Computed values

Within r²SCAN, the (100) surface of Sc7HfV7O28(CO4) [Cm] is found to have a γ_surf of 0.87 J/m².
Experimentally, PbZr0.5Ti0.5O3 (tetragonal perovskite, mainly c-axis oriented, slight rhombohedral content, P4mm) has a static permittivity of 250 (film, along c, 300 K, LCR meter). PZT 50/50 [P4mm] was studied in HSE, where its low-frequency dielectric constant equals 90.3.